Computed values

According to revPBE, Ba2SrTi3O9 in P4mm ((001) biaxial strain, ε = -2.4%) has an average volume per atom of 13.6 Å³ per atom.

At the EAM (force field) level, NiAgAl2 in R3m ((0001) biaxial strain, ε = +3%) shows an average volume per atom of 16.0 Å³ per atom.

At the PET-OMat-S (machine-learned potential) level, Bi2VAsO8 in I-4 shows an average volume per atom of 13.1 Å³ per atom.

At the PBE level, cubic strontium titanate in Pm-3m ((001) biaxial strain, ε = -2%) shows an average volume per atom of 11.9 Å³ per atom. As measured, unstrained SrTiO3 (Pm-3m) has a volume of 11.85 Å³/atom (diffraction).

At the TPSS level, IrCoNiSi6 in I4mm shows an average volume per atom of 13.6 Å³ per atom.

According to r2SCAN, ordered In0.875Al0.125N in Pm ((001) biaxial strain, ε = -0.5%) has an average volume per atom of 14.8 Å³ per atom.

At the PET-OMAD-S (machine-learned potential) level, Hf3Zr3Al6C10 in P-3m1 (-2% uniaxial strain along [0001]) shows an average volume per atom of 11.7 Å³ per atom.

According to MACE-MPA-0 (machine-learned potential), calcite-type scandium borate in R-3c has an average volume per atom of 10.3 Å³ per atom. In experiments on ScBO3 (R-3c), the volume is 9.93 Å³/atom (diffraction).